PBE run on rhombohedral HfTa2Nb2C5 (R-3m), -3% biaxial strain in the (0001) plane finished: lattice constant a = 3.095 angstrom, length of lattice vector c = 39.87 angstrom, density ρ = 11.84 g cm⁻³, average nearest-neighbor distance = 2.217 angstrom, shortest Hf–neighbor distance in the first coordination shell = 2.266 angstrom, maximum first-shell Hf–neighbour separation r_max = 2.266 angstrom
PBE0@PBE run on Zn2SeTe (R3m), -1% uniaxial strain along [0001] finished: calculated band gap E_g = 2.1 eV; vs observed: unstrained ZnSe0.5Te0.5 (alloy, F-43m): band gap = 2.12 eV
PET-OMAD-S (machine-learned potential) run on trigonal Ga2Al4AsPSb4 (P3m1), -2.4% biaxial strain in the (0001) plane, other dimensions held finished: strain energy per atom = 13.55 meV per atom, mean biaxial stress (tension positive) = -3.619 GPa
MACE-MPA-0 (machine-learned potential) run on KPdS6I (P312) finished: elastic constant C44 = 4.09 GPa
SevenNet-l3i5 (machine-learned potential) run on L12-ordered Fe3Pt finished: formation energy from the elements = -0.2 eV/atom
PW91 run on trigonal CoAgCu (P3m1) (remark: not the ground state) finished: calculated band gap E_g = 0.0 eV
GFN1-xTB (tight binding) run on trigonal GeSi4C5 (P3m1) finished: direction-averaged hole mass m_h (harmonic mean) = 0.878 mₑ
r2SCAN run on orthorhombic Ta3NbS10 (Pmm2) finished: density ρ = 5.017 g cm⁻³, average nearest-neighbor distance = 2.347 angstrom, lattice constant a = 4.680 angstrom, unit-cell edge length b = 8.937 angstrom, length of lattice vector c = 7.568 angstrom, mean distance between the S site and its first-shell neighbors = 2.422 angstrom
PBE run on WC-type molybdenum monophosphide finished: DOS within ~0.2 eV of E_F = 0.383 states/eV per atom, mean magnitude of the group velocity on the Fermi surface = 6.297 10⁵ m/s
PBEsol run on orthorhombic HfSnSi2O8 (Pmmm) finished: density ρ = 6.502 g cm⁻³, average nearest-neighbor distance = 1.883 angstrom, lattice constant a = 2.955 angstrom, unit-cell edge length b = 6.397 angstrom, length of lattice vector c = 6.504 angstrom, average Hf-site bond length (6 nearest neighbors) = 2.005 angstrom
PET-OMat-S (machine-learned potential) run on tetragonal Rb2LiInCl6 (P4/mmm) finished: Voigt–Reuss–Hill shear modulus = 9.81 GPa, VRH Young's modulus = 24.99 GPa, elastic constant C11 = 48.86 GPa, elastic constant C12 = 11.60 GPa, elastic constant C13 = 9.79 GPa, elastic constant C33 = 20.26 GPa
LDA run on trigonal TaMoSSe3 (P3m1) finished: calculated band gap E_g = 0.0 eV
MACE-MPA-0 (machine-learned potential) run on SnSi5C6 (Pm) finished: Voigt–Reuss–Hill shear modulus = 131.9 GPa, VRH Young's modulus = 321.8 GPa
PBE run on Al2SeS, sheet, -1% biaxial strain in its plane (remark: doubtful) finished: electron effective mass = 0.56 mₑ
LAK run on B2 YAu finished: mean atomic volume = 24 Å³ per atom; vs observed: volume = 22.54 Å³/atom (diffraction)
r²SCAN+D3(BJ) run on orthorhombic AlB6N7 (Fmm2), at 2 GPa finished: direction-averaged hole mass m_h (harmonic mean) = 1.181 mₑ
PBE+U run on rhombohedral CoNiO2 (R-3m) finished: magnetic moment = 0.2 μ_B/atom
PBE+D3+SOC run on tetragonal KSrBr3 (P4/mbm) (remark: doubtful) finished: direction-averaged hole mass m_h (harmonic mean) = 1.181 mₑ
rev-vdW-DF2 run on WMoSe2Te2 (P-6m2) finished: calculated band gap E_g = 0.5 eV
r2SCAN run on tetragonal Ag2AlInTe4 (I-4), +0.8% biaxial strain in the (001) plane finished: strain energy per atom = 0.533 meV per atom, mean biaxial stress (tension positive) = 0.336 GPa
LDA run on orthorhombic Ga4PSb3 (Pmm2), on the lattice of In4PSb3 (remark: doubtful) finished: DOS within ~0.2 eV of E_F = 0.046 states/eV per atom
PBE+D3(BJ) run on hexagonal In2SeS (P-6m2) finished: lattice constant a = 3.945 angstrom, length of lattice vector c = 16.42 angstrom, density ρ = 5.114 g cm⁻³, average nearest-neighbor distance = 2.592 angstrom
PET-OMAD-S (machine-learned potential) run on Ga6P2As3Sb (Cm) finished: formation energy from the elements = -0.3 eV/atom
PBEsol+U+SOC run on trigonal BeZnSeTe (P3m1) finished: electron effective mass = 0.19 mₑ